First-principles data

crystal	symmetry	system	functional	remark	result	observed
In₄N₃Sb	Pmm2	-	rVV10	-	electronic density of states near the Fermi level (within about 0.2 eV) 0.182 states/eV per atom	-
V₆ZnAu	Pm3̄	-	HSE	-	electronic density of states near the Fermi level (within about 0.2 eV) 0.489 states/eV per atom; spin polarisation of the electronic states near the Fermi level 27.72 %; maximum local spin moment 0.698 Bohr magnetons	-
TaNb5N6	P-62m	-	PET-OMat-S (machine-learned potential)	-	transverse elastic wave velocity in the polycrystal 4.371 km s⁻¹; ΘD (elastic) 653.3 K	-
Ti5CuAl4	P4/mmm	-	HSE	-	calculated electronic band gap 0.00 eV	-
PbZn₃Se₃Te	Pmm2	-	HSE	-	softest optical mode frequency at q = 0 (negative if unstable) 16.27 cm^-1	-
Ta₂Ag	I4/mmm	-	PET-OMAD-S (machine-learned potential)	-	softest optical mode frequency at q = 0 (negative if unstable) 100.0 cm^-1	-
awaruite (Ni₃Fe)	-	uniaxial [110] strain of -2%	GGA-PBEsol	without LO-TO splitting	top zone-centre optical mode 303 cm^-1	-
WV3C4	Amm2	-	PET-OMAD-S (machine-learned potential)	-	formation enthalpy 0.21 eV per atom	-
wurtzite AlSb	P6₃mc	-	DD-PBE0	-	calculated electronic band gap 1.40 eV	AlSb (phase not stated): band gap = 1.6 eV (indirect, conduction minimum at X)
EuMnSbF	Pmmn	at 1.5 gigapascals	PET-OMat-S (machine-learned potential)	doubtful: it relaxed to a cell whose proportions differ from the given one's by over 8%; without LO-TO splitting	top zone-centre optical mode 228 cm^-1	-
XeF₂	I4/mmm	-	PET-OMAD-S+D3(BJ) (machine-learned potential)	-	atomic volume 20.7 Å³ per atom	-
LiAuF₂	R3̄m	-	HSE	-	calculated electronic band gap 2.37 eV	-
Ga₃AlP₂Sb₂	R3m	uniaxial [112̄0] strain of -2.4%	CAM-B3LYP+SOC	-	E(ε) − E(0) 5.618 meV per atom; uniaxial stress (+ tensile, − compressive) -3.121 GPa	-
PbBi₂TiO₆	R3	-	GGA-PBEsol	-	electron band mass 0.92 m_0	-
Ba₂SeS₂	C2/m	-	GGA-PBEsol	-	atomic volume 29.9 Å³ per atom	-
YCo₄Ga	F4̄3m	uniaxial [001] strain of -2%	r²SCAN	-	net spin moment 1.07 μB/atom	unstrained YCo4Ga (alloy, P6/mmm): saturation moment per atom = 0.7167 μB (4 K, magnetisation to 9 T)